DFT results

When substitutional antimony on the silicon site in Cu2MgS4Si [Pmn2_1] (1 of 4 replaced) is calculated with HSE, the calculated widest gap near the Fermi level is 1.295 eV, the calculated gap between filled and empty levels is 0.742 eV, the net spin moment of the cell is 1 μB and the largest spin moment on one atom is 0.174 μB. In experiments on undoped Cu2MgS4Si (Pmn21), the band gap is 3.2 eV (powder, UV/Vis/NIR diffuse reflectance). When AgCu2PS4 [Pmn2_1] is calculated with optB86b-vdW, the calculated widest gap near the Fermi level is 1.145 eV and the calculated gap between filled and empty levels is 1.145 eV. When a neutral Se interstitial in Se [P212121] (32-atom cell) is calculated with r2SCAN-L, the calculated widest gap near the Fermi level is 1.365 eV and the calculated gap between filled and empty levels is 1.365 eV. Experimentally, undoped Se (trigonal) has a band gap of 1.8 eV (300 K, direct). We ran HSE on a neutral hydrogen interstitial defect in GeHfO8Ti2 [Pm] (supercell of 24 atoms) (remark: doubtful: a hybrid seldom loses a moment, so this one has probably kept a false state from its start) and found that its calculated widest gap near the Fermi level is 4.544 eV, its calculated gap between filled and empty levels is 0.000 eV, its net spin moment of the cell is 0.000 μB and its largest spin moment on one atom is 0.210 μB. We ran MGGAC on substitutional indium on the strontium site in orthorhombic strontium tin oxide [Pnma] (1 of 8 replaced) and found that its calculated widest gap near the Fermi level is 2.604 eV and its calculated gap between filled and empty levels is 0.000 eV. Measurements on undoped SrSnO3 (orthorhombic perovskite, Pnma) find a band gap of 4.27 eV (indirect). We ran r2SCAN0 on orthorhombic CuGeO3 [Pmma] (remark: not the ground state) and found that its calculated widest gap near the Fermi level is 4.546 eV, its calculated gap between filled and empty levels is 4.546 eV and its largest spin moment on one atom is 0.808 μB. When it is measured, the optical gap is 3.5 eV (roughly, at an unstated temperature, from the absorption edge). When CdCs2MgP2 [P-4m2] is calculated with DFT-LDA, the calculated widest gap near the Fermi level is 0.696 eV and the calculated gap between filled and empty levels is 0.696 eV. We ran HSE on substitutional yttrium on the zirconium site in barium zirconium oxide [I4/mcm] (1 of 8 replaced) and found that its calculated widest gap near the Fermi level is 4.525 eV, its calculated gap between filled and empty levels is 0.000 eV, its net spin moment of the cell is 1 μB and its largest spin moment on one atom is 0.050 μB. When undoped BaZrO3 (Pm-3m) is measured, the band gap is 5.02 eV (powder, diffuse reflectance). When Ga3Al10Zn2P6As9 [Cm] (far pair) is calculated with HSE, the calculated widest gap near the Fermi level is 1.918 eV and the calculated gap between filled and empty levels is 0.000 eV. When a neutral indium vacancy (site 1 of 2) in Cl6CsIn2Y [R3] (supercell of 30 atoms) is calculated with BLYP (remark: doubtful: the moment doesn't fit the electron count, so bands are partly filled on this k-mesh), the calculated widest gap near the Fermi level is 2.894 eV and the calculated gap between filled and empty levels is 0.000 eV. When substitutional indium on the cadmium site in CdF7TlZr [Cmcm] (1 of 4 replaced) is calculated with SOGGA11, the calculated widest gap near the Fermi level is 3.730 eV and the calculated gap between filled and empty levels is 0.414 eV. We ran GGA-PBEsol on ordered Mg2.5Zn0.5N2 [Pmmn] and found that its calculated widest gap near the Fermi level is 0.852 eV and its calculated gap between filled and empty levels is 0.852 eV. We ran HSE on substitutional chlorine on the tellurium site (3-fold site) in a sheet of diarsenic tritelluride (Cl doping level: 8.33%) (remark: doubtful) and found that its calculated widest gap near the Fermi level is 0.652 eV, its net spin moment of the cell is 0.500 μB and its largest spin moment on one atom is 0.096 μB. We ran GGA-PBEsol on Ga substituting for As (3-fold site) in Cd2GeAs4 [Pnma] (1 in 16) (remark: doubtful: the k-points may have missed a band edge, or a crossing of bands) and found that its calculated widest gap near the Fermi level is 0.243 eV and its calculated gap between filled and empty levels is 0.243 eV. We ran HSE06+D3(BJ) on PdS4Sn [C2/m] and found that its calculated widest gap near the Fermi level is 1.114 eV and its calculated gap between filled and empty levels is 1.114 eV. We ran DSH+SOC on Bi substituting for Ir in alpha-Li2IrO3 [C2/m] (1 in 6) and found that its calculated widest gap near the Fermi level is 1.706 eV and its calculated gap between filled and empty levels is 1.102 eV. As measured, undoped Li2IrO3 (C2/m) has a band gap of 0.34 eV (optical conductivity onset). We ran GGA-PBEsol on substitutional oxygen on the fluorine site in barium hexafluoroplumbate(IV) [R-3m] (O doping level: 8.33%) (remark: doubtful) and found that its calculated widest gap near the Fermi level is 3.716 eV. When Hg4Se6Si [Cc] is calculated with r²SCAN, the calculated widest gap near the Fermi level is 0.277 eV and the calculated gap between filled and empty levels is 0.277 eV. We ran HSE on a neutral Sc-on-Zr antisite in ScZrTaO6 [P42nm] (36-atom cell) and found that its calculated widest gap near the Fermi level is 4.780 eV and its calculated gap between filled and empty levels is 0.000 eV. When a neutral S interstitial in Sn4Ge2S3Te3 [Pm] (24-atom cell) is calculated with HISS, the calculated widest gap near the Fermi level is 0.805 eV and the calculated gap between filled and empty levels is 0.805 eV. When Bi substituting for Sn in MgGa2SnN4 [I-42m] (1 in 4) is calculated with GGA-PBEsol, the calculated widest gap near the Fermi level is 0.735 eV and the calculated gap between filled and empty levels is 0.000 eV. We ran HSE on neutral scandium on the yttrium site (site 2 of 2) in O9Sc4Y2 [Cm] (supercell of 30 atoms) and found that its calculated widest gap near the Fermi level is 5.305 eV and its calculated gap between filled and empty levels is 5.305 eV. We ran DFT-LDA on substitutional tantalum on the silver site in 3R-silver aluminium oxide (1 of 7 replaced) (remark: doubtful: the moment doesn't fit the electron count, so bands are partly filled on this k-mesh) and found that its calculated widest gap near the Fermi level is 0.678 eV and its calculated gap between filled and empty levels is 0.000 eV. Experimentally, undoped AgAlO2 (3-layer polytype, R-3m) has a band gap of 3.2 eV (powder, diffuse reflectance). We ran HSE on Co4B6O13 [I-43m] (remark: not the ground state) and found that its calculated widest gap near the Fermi level is 4.588 eV, its calculated gap between filled and empty levels is 4.588 eV and its largest spin moment on one atom is 2.625 μB.